DFT results

monoclinic In4SiS4 [Cc]
functional: DFT-HSE06
calculated smallest direct gap: 0.976 eV

hexagonal YZnAl [P6_3/mmc]
functional: DFT (LDA)
remark: doubtful: the average over energy may be far from the value at the Fermi level itself, and can even change the other way
density of states within about 0.2 eV of the Fermi level: 0.606 states/eV per atom

monoclinic ordered Rb1.5Na0.5AgBi [Pm]
functional: DFT (LDA)
volume: 33.4 Å³ per atom

monoclinic BaGd2Te3 [C2/m]
functional: DFT-HSE06
volume: 33.6 Å³ per atom

Co4PdCu [P-6]
functional: TM
net moment: 1.23 μB per atom

tetragonal La2Cu3Al4Ge [P-4m2]
functional: DFT-PBEsol
density of states within about 0.2 eV of the Fermi level: 0.416 states/eV per atom

SrSn2Se3 [Immm], +1.2% uniaxial strain along [010]
functional: DFT-PBEsol
energy relative to the unstrained cell: 1.407 meV/atom
uniaxial stress, positive in tension: 1.455 GPa

ζ′-Au5Sn, -3% equibiaxial strain in (0001)
functional: DFT-PBEsol
volume: 17.4 Å³ per atom
experimental value: unstrained Au5Sn (R32): volume 17.88 Å³/atom (diffraction)

orthorhombic Al2TaC2 [Immm], at 3 GPa
functional: r2SCAN+SOC
volume: 11.7 Å³ per atom

tetragonal Co8Li3ZnGe4 [I4/mmm]
functional: MACE-MPA-0 (machine-learned potential)
volume: 11.6 Å³ per atom

Sr2Rh3Pt [R-3m], at 2.5 GPa
functional: TASK
density of states within about 0.2 eV of the Fermi level: 0.752 states/eV per atom

orthorhombic RhNiCuAl [Pmmm]
functional: DFT-HSE06
remark: doubtful: it includes the strain energy of another functional's geometry
energy of formation: -0.56 eV per atom

Fe3Co2 [P-3m1], -3% biaxial strain in the (0001) plane
functional: BEEF-vdW
density of states within about 0.2 eV of the Fermi level: 0.616 states/eV per atom
spin polarisation near the Fermi level: -56.97 %
largest spin moment on one atom: 2.719 μB

orthorhombic SnI3Br [Pmn2_1]
functional: TM
remark: doubtful
hole mass (harmonic mean over directions): 1.314 m_e

monoclinic Ca2Sn3O8 [C2/m]
functional: r2SCAN-L
energy of formation: -2.28 eV per atom

orthorhombic CrRuP [Pnma], +0.8% equibiaxial strain in (001)
functional: DFT-PBEsol
volume: 12.9 Å³ per atom

trigonal InGeP [P3m1], +0.75% equibiaxial strain in (0001)
functional: DFT-PBEsol
energy relative to the unstrained cell: 1.059 meV/atom
mean in-plane stress, positive in tension: 1.014 GPa

inverse Heusler Fe2CoSi [F-43m], +3% equibiaxial strain in (001)
functional: DFT-r2SCAN
net moment: 1.39 μB per atom
experimental value: unstrained Fe2CoSi (inverse Heusler Xa (Hg2CuTi type), F-43m): saturation moment per atom 1.248 μB

K2Li2SrP2 [R-3m], -1% biaxial strain in the (0001) plane
functional: DFT-r2SCAN
calculated band gap: 0.00 eV

Ni6BBi2 [Fm-3m]
functional: MS2
density of states within about 0.2 eV of the Fermi level: 0.807 states/eV per atom

tetragonal Br [I4/mmm]
functional: rVV10
volume: 29.3 Å³ per atom
experimental value: Br (Cmce): volume 31.89 Å³/atom (5 K, diffraction)

monoclinic Ga5Sb3N5As3 [Pm], using the Ga5Al3N5As3 cell parameters
functional: r2SCAN-L
density of states within about 0.4 eV of the Fermi level: 0.260 states/eV per atom

rhombohedral TaSe2 [R-3m], [1-100] axis strained uniaxially by +1.6%
functional: MS1
density of states within about 0.2 eV of the Fermi level: 0.553 states/eV per atom
mean Fermi velocity: 4.905 10⁵ m/s

rhombohedral Y3Lu3Zn2N2 [R-3m]
functional: DFT-HSE06
volume: 20.9 Å³ per atom

orthorhombic Au2Ag6P [Immm]
functional: PET-OMAD-S (machine-learned potential)
lowest optical phonon at the zone centre (negative if imaginary): -32.26 cm⁻¹

rhombohedral CaSiF6 [R-3], [0001] axis strained uniaxially by -1%
functional: DFT-r2SCAN
remark: doubtful: it relaxed to a cell whose proportions differ from the given one's by over 8%
median energy of the optical transitions: 18.28 eV
energy relative to the unstrained cell: 0.009 meV/atom
uniaxial stress, positive in tension: -0.364 GPa

CuC2N3 [Pnma], at 4 GPa
functional: DFT-HSE06
calculated smallest direct gap: 3.804 eV

β-U2N3
functional: DFT-r2SCAN
calculated band gap: 0.00 eV

rhombohedral MoSbF6 [R-3]
functional: DFT-r2SCAN
energy of formation: -2.47 eV per atom

Ge2H2Cl4 [P21/c]
functional: rVV10
mean electron mass: 1.84 electron masses

monoclinic MgSn5Se6 [C2/m], [100]–[010] shear strain: +3.6%
functional: DFT-PBEsol
energy relative to the unstrained cell: 3.145 meV/atom
shear stress: 1.091 GPa

orthorhombic Co6Zn3Al2Ga [Cmmm]
functional: DFT-PBEsol
bulk modulus: 192 GPa